compound	symmetry	experimental value	functional	result
Ce4O4Se3	C2/m	Ce4O4Se3 (Amm2): volume 20.32 Å³/atom (293 K, diffraction)	r²SCAN	volume 20 Å³/atom
UPdSb	P6_3/mmc	-	r²SCAN	resistivity times mean free path along worst axis 73.5 ×10⁻¹⁶ Ω m²; spin polarisation of current 76 %
La3IrAu	Cmcm	-	r²SCAN	formation energy -0.8 eV/atom
MoPd2Ag	P4/mmm	-	r²SCAN	field gradient Vzz (Mo) 1.12 ×10²¹ V/m²; field gradient's asymmetry (Mo) 0.00; quadrupole coupling size (Mo) 0.598 MHz; highest NQR line (Mo) 0.179 MHz; field gradient Vzz (Pd) 0.28 ×10²¹ V/m²; field gradient's asymmetry (Pd) 0.00
Fr2LiTlF6	Fm-3m	-	r²SCAN	volume 18 Å³/atom
Ba3InSe4Br	I4/mcm	-	r²SCAN+rVV10	hole mass (in the ab plane) 1.6 m_e; hole mass (along c) 0.42 m_e
Y2IrGe2	P4/mbm	-	r²SCAN	electrons per atom (filled shells, Ge 4p) 2.9; band centre from the Fermi level (filled shells, Ge 4p) -3.15 eV
Ba2NbVO6	I4/mmm	-	r²SCAN+U	largest spin moment within a sphere 1.49 μB
C8H4FN3O3	P-1	-	r²SCAN+rVV10	nearest neighbours (H–N) 1.03 Å; nearest neighbours (C–H) 1.08 Å; nearest neighbours (C–O) 1.23 Å; nearest neighbours (O–N) 1.23 Å; nearest neighbours (C–N) 1.30 Å; nearest neighbours (C–F) 1.33 Å
Gd2InGe2	P4/mbm	-	r²SCAN	absorption of a small sphere in water (400 to 700 nm) 12 μm²/μm³; absorption of a small sphere in water (700 to 1350 nm) 4.7 μm²/μm³
Li4Cu2GaGe	P-4m2	-	r²SCAN	plasma frequency 6.53 eV; rms Fermi velocity 9.00 ×10⁵ m/s; resistivity times mean free path 10.7 ×10⁻¹⁶ Ω m²; lowest plasma frequency 5.84 eV; highest plasma frequency 6.85 eV; resistivity times mean free path along best axis 9.72 ×10⁻¹⁶ Ω m²
Rb2HgSnSe4	I-42m	-	r²SCAN+rVV10	distance to the next valence band 0.00 eV